DFT results

PET-OMAD-S (machine-learned potential) gives Si3Sn (P-4m2) a volume per atom of 23.2 Å³ per atom.
r2SCAN gives Mg4As2Se (P-6m2) a volume per atom of 27.1 Å³ per atom.
AM05 gives ordered AuCl0.5Br0.5 (Amm2) (remark: doubtful: it relaxed to a cell whose proportions differ from the given one's by over 8%) a volume per atom of 21.0 Å³ per atom.
PBEsol predicts that ordered InP0.5As0.5 (P-4m2) has a volume per atom of 26.7 Å³ per atom.
rev-vdW-DF2 predicts that Sb2Ge2Se2S3 (P3m1) has a volume per atom of 23.4 Å³ per atom.
PBEsol predicts that TaP4 (P4/mmm) has a volume per atom of 16.4 Å³ per atom.
PBE predicts that KLuAg8Sb4 (C2/m) has a volume per atom of 22.8 Å³ per atom.
PBEsol predicts that Ge2BiSbSe5 (Cm) has a volume per atom of 25.7 Å³ per atom.
Measurements on TiO2 (P42/mnm) find a volume of 10.39 Å³/atom (300 K, diffraction). PBEsol gives TiO2 (P3221) a volume per atom of 19.7 Å³ per atom.
Experiment gives unstrained SiC (P63mc) a volume of 10.34 Å³/atom (diffraction). PBEsol predicts that 2H-SiC ([11-20] axis strained uniaxially by -0.5%) has a volume per atom of 10.3 Å³ per atom.
PBE gives EuMnO2 (R-3m) (+1% isotropic strain within the (0001) plane) (remark: not the ground state) a volume per atom of 13.7 Å³ per atom.
MACE-MPA-0 (machine-learned potential) gives ZrSi3O8 (Fmm2) a volume per atom of 21.0 Å³ per atom.
Measurements on SrAg2Sn2 (I4/mmm) find a volume of 25.58 Å³/atom (diffraction). PBEsol predicts that SrAg2Sn2 (I4/mmm) has a volume per atom of 24.9 Å³ per atom.
Experiment gives Co2Sn (P63/mmc) at ambient pressure a volume of 12.62 Å³/atom (diffraction). PET-OMat-S (machine-learned potential) gives Co2Sn (P6_3/mmc) (at 10 gigapascals) a volume per atom of 13.1 Å³ per atom.
Experiment gives MoTe2 (P63/mmc) a volume of 24.96 Å³/atom (diffraction). r2SCAN+rVV10 gives 2H-MoTe2 (P6_3/mmc) a volume per atom of 25.8 Å³ per atom.
PBEsol predicts that Au4AgPdSn6 (P3m1) has a volume per atom of 22.0 Å³ per atom.
PBEsol gives KNaFeF4 (Fmm2) a volume per atom of 14.8 Å³ per atom.
optB88-vdW gives HfZrSi2O8 (Pmmm) a volume per atom of 10.6 Å³ per atom.
When Li2HOI (Pnma) is measured, the volume is 19.12 Å³/atom (diffraction). PET-MAD-S 1.6+D3(BJ) (machine-learned potential) gives Li2HOI (Pnma) (remark: doubtful: it relaxed to a cell whose proportions differ from the given one's by over 8%) a volume per atom of 18.3 Å³ per atom.
In the lab, CdS (F-43m) shows a volume of 24.81 Å³/atom (diffraction). MACE-MPA-0+D3(BJ) (machine-learned potential) predicts that zinc-blende CdS (F-43m) has a volume per atom of 25.3 Å³ per atom.
PET-MAD-S 1.6 (machine-learned potential) gives Hg5ZnP2BiAs (Amm2) a volume per atom of 26.7 Å³ per atom.
PET-OMAD-S+D3(BJ) (machine-learned potential) gives 1T-HfSe2 a volume per atom of 22.5 Å³ per atom.
PBE gives ordered Hg0.5Zn0.5S (P3m1) ([11-20] axis strained uniaxially by +1%) a volume per atom of 23.5 Å³ per atom.
MACE-MPA-0+D3(BJ) (machine-learned potential) gives ZnSnO2 (P4mm) a volume per atom of 16.5 Å³ per atom.
revPBE predicts that PdNi2Sn (Fm-3m) has a volume per atom of 14.6 Å³ per atom.
In experiments on Ca (Fm-3m), the volume is 43.63 Å³/atom (299 K, diffraction). MEAM (force field) gives Ca (I4/mmm) (remark: doubtful) a volume per atom of 43.0 Å³ per atom.
GFN1-xTB (tight binding) predicts that ordered GaAs0.8Sb0.2 (Cm) ([010] axis strained uniaxially by -1.5%) has a volume per atom of 24.8 Å³ per atom.
PET-OMat-S (machine-learned potential) gives V6AlSb (Pm-3) (+1.5% isotropic strain within the (111) plane) a volume per atom of 14.7 Å³ per atom.
CHGNet 0.3.0 (machine-learned potential) gives BaSrCa2Ti4O12 (I4/mmm) (+3% isotropic strain within the (001) plane) a volume per atom of 12.7 Å³ per atom.
rev-vdW-DF2 predicts that ordered GeS0.25Se0.75 (Pm) (-1% isotropic strain within the (001) plane) has a volume per atom of 22.6 Å³ per atom.
When ZrSiO4 (I41/amd) is measured, the volume is 10.86 Å³/atom (diffraction). PBEsol gives ZrSiO4 (P2) a volume per atom of 16.9 Å³ per atom.
CHGNet 0.3.0+D3(BJ) (machine-learned potential) predicts that Ga2PAs (Cm) (-1.5% uniaxial strain along [100]) has a volume per atom of 21.2 Å³ per atom.